Calculated properties

We ran DFT (PBEsol) on trigonal MgCdHgTe3 (P3m1, trigonal) and found that its cell length a is 4.593 angstrom, its lattice parameter c is 11.19 angstrom, its theoretical density is 5.851 g/cc and its mean nearest-neighbour (NN) spacing is 2.802 angstrom.

We ran r²SCAN+D3(BJ) on TeSe3O8 (Ama2) and found that its cell length a is 5.136 angstrom, its unit cell dimension b is 11.88 angstrom, its lattice parameter c is 11.82 angstrom, its theoretical density is 4.533 g/cc, its mean nearest-neighbour (NN) spacing is 1.718 angstrom and its distance from selenium to the closest atom in its first coordination shell is 1.635 angstrom.

When CsNaOsO4 (I-4) is calculated with r2SCAN meta-GGA, the cell length a is 6.378 angstrom, the lattice parameter c is 8.043 angstrom, the theoretical density is 4.163 g/cc, the mean nearest-neighbour (NN) spacing is 2.055 angstrom, the distance from sodium to the closest atom in its first coordination shell is 2.323 angstrom and the largest Na–ligand distance in the first coordination shell is 2.323 angstrom.

When hexagonal Ca3Al4Sn2 (P-62m, hexagonal) is calculated with r2SCAN meta-GGA, the cell length a is 7.372 angstrom, the lattice parameter c is 4.545 angstrom, the theoretical density is 3.614 g/cc and the mean nearest-neighbour (NN) spacing is 2.924 angstrom.

When orthorhombic InAl2N3 (Imm2, orthorhombic) is calculated with r2SCAN meta-GGA, the cell length a is 3.211 angstrom, the unit cell dimension b is 9.716 angstrom, the lattice parameter c is 4.579 angstrom, the theoretical density is 4.901 g/cc, the mean nearest-neighbour (NN) spacing is 1.927 angstrom and the distance from aluminum to the closest atom in its first coordination shell is 1.879 angstrom.

When tetragonal Sc2CoAg (P4/mmm, tetragonal) (at 3 GPa) is calculated with r2SCAN meta-GGA, the cell length a is 3.185 angstrom, the lattice parameter c is 6.800 angstrom, the theoretical density is 6.180 g/cc, the mean nearest-neighbour (NN) spacing is 2.767 angstrom, the distance from cobalt to the closest atom in its first coordination shell is 2.708 angstrom and the largest Co–ligand distance in the first coordination shell is 2.708 angstrom.

We ran r2SCAN meta-GGA on orthorhombic Au6LiAg (Cmmm, orthorhombic) (uniaxially strained by -0.75% along [010]) and found that its cell length a is 5.742 angstrom, its unit cell dimension b is 8.200 angstrom, its lattice parameter c is 5.771 angstrom, its theoretical density is 15.85 g/cc, its mean nearest-neighbour (NN) spacing is 2.853 angstrom and its distance from silver to the closest atom in its first coordination shell is 2.871 angstrom.

When trigonal Al2BAs3 (P3m1, trigonal) (at 3 GPa) is calculated with r2SCAN meta-GGA, the cell length a is 3.767 angstrom, the lattice parameter c is 9.400 angstrom, the theoretical density is 4.162 g/cc, the mean nearest-neighbour (NN) spacing is 2.248 angstrom, the distance from aluminum to the closest atom in its first coordination shell is 2.364 angstrom and the largest Al–ligand distance in the first coordination shell is 2.434 angstrom.

We ran r2SCAN meta-GGA on tetragonal BaYSe2F (P4/mmm, tetragonal) ((001) plane strained biaxially by -2%) and found that its cell length a is 5.476 angstrom, its lattice parameter c is 4.376 angstrom, its theoretical density is 5.101 g/cc, its mean nearest-neighbour (NN) spacing is 2.672 angstrom, its distance from yttrium to the closest atom in its first coordination shell is 2.188 angstrom and its largest Y–ligand distance in the first coordination shell is 2.188 angstrom.

As measured, Li2AgAl (F-43m) has a = 6.35 Å. We ran r2SCAN meta-GGA on cubic Li2AgAl (F-43m, cubic) and found that its cell length a is 6.273 angstrom, its theoretical density is 4.002 g/cc and its mean nearest-neighbour (NN) spacing is 2.716 angstrom.

We ran HSE06 hybrid DFT on orthorhombic Cd3STe2 (Imm2, orthorhombic) and found that its cell length a is 4.478 angstrom, its unit cell dimension b is 13.47 angstrom, its lattice parameter c is 6.313 angstrom, its theoretical density is 5.448 g/cc, its mean nearest-neighbour (NN) spacing is 2.651 angstrom and its distance from tellurium to the closest atom in its first coordination shell is 2.819 angstrom.

We ran r2SCAN meta-GGA on tetragonal AlGaSe5 (I-4, tetragonal) (at 1.5 GPa) and found that its cell length a is 7.244 angstrom, its lattice parameter c is 6.381 angstrom, its theoretical density is 4.876 g/cc, its mean nearest-neighbour (NN) spacing is 2.448 angstrom, its distance from aluminum to the closest atom in its first coordination shell is 2.411 angstrom and its largest Al–ligand distance in the first coordination shell is 2.411 angstrom.

We ran r2SCAN meta-GGA on tetragonal MgSnN2 (I-42d, tetragonal) and found that its cell length a is 4.828 angstrom, its lattice parameter c is 9.569 angstrom, its theoretical density is 5.094 g/cc, its mean nearest-neighbour (NN) spacing is 2.080 angstrom, its distance from nitrogen to the closest atom in its first coordination shell is 2.076 angstrom and its largest N–ligand distance in the first coordination shell is 2.093 angstrom.

In the lab, Hg3Te2Cl2 (I213) shows a = 9.33 Å and a density of 7.12 g/cm³ (powder). We ran r2SCAN meta-GGA on cubic Hg3Te2Cl2 (I2_13, cubic) and found that its cell length a is 9.459 angstrom, its theoretical density is 7.281 g/cc and its mean nearest-neighbour (NN) spacing is 2.788 angstrom.

When Ga2Se3 (Cc) is measured, a = 6.661, b = 11.652, c = 6.649 Å (X-ray powder diffraction, on the paper's own axes). When beta-Ga2Se3 (Cc) (+1.6% biaxial strain in the (001) plane) is calculated with r2SCAN meta-GGA, the cell length a is 6.830 angstrom, the unit cell dimension b is 12.00 angstrom, the lattice parameter c is 6.675 angstrom, the theoretical density is 4.833 g/cc, the mean nearest-neighbour (NN) spacing is 2.389 angstrom and the distance from gallium to the closest atom in its first coordination shell is 2.344 angstrom.

We ran r2SCAN meta-GGA on SrSnO2 (Pmmn) and found that its cell length a is 3.727 angstrom, its unit cell dimension b is 6.119 angstrom, its lattice parameter c is 7.410 angstrom, its theoretical density is 4.683 g/cc and its mean nearest-neighbour (NN) spacing is 2.107 angstrom.